DFT results

formula  symmetry  system  theory  remark  result  expt.
strontium tin fluoride (SrSnF₆)  P3̄1c  (112̄0) surface, against: CdTe  r²SCAN+rVV10  about 0.5 eV less on a face of like energy  semilocal ionization energy 10.59 eV; χ (semilocal DFT) 4.29 eV  -
nickel copper carbide (NiCuC)  P3̄m1  -  r2SCAN  -  volume per atom 9.6 Å³/atom  -
Sc₆Tl₂Sb₃Se₆  P3̄1m  -  r2SCAN  with spin-orbit coupling  energy above the lowest-energy combination of other phases 51 meV/atom  -
RbLaO₄C  P6̄m2  -  PBEsol  -  volume per atom 16.0 Å³/atom  -
SnHg₄Mg₈Sr₅As₁₂  C2/m  element: Sn  a learned potential, harmonic, on a structure that the potential relaxed and DFT didn't  -  MLIP-predicted lowest ω_opt(Γ) (< 0 if imaginary) -9 1/cm; ω_max(Γ) (MLIP, no LO-TO splitting) 293 1/cm; lowest vibrational wavenumber among modes that double the unit cell (machine-learned force field, negative when imaginary) -10 1/cm; largest imaginary phonon frequency from a machine-learning potential (given as negative, 0 if none) -10 1/cm; phonon ω_max (MLIP) 304 1/cm  -
manganese platinum boride (Mn₃PtB₄)  Pmmm  -  r2SCAN  -  total magnetic moment per atom 0.00 Bohr magnetons per atom  -
ordered Cd₀.₅Zn₀.₅Se₀.₅S₀.₅  Pna2₁  -  HSE06  -  calculated E_g 2.34 eV  Cd0.5Zn0.5Se0.5S0.5 (wurtzite, P63mc): band gap 2.45 eV (film, 300 K, optical transmission)
ThMgGe₃O₉  R3̄  -  DD-r²SCANH with spin-orbit coupling  -  calculated E_g 7.39 eV  -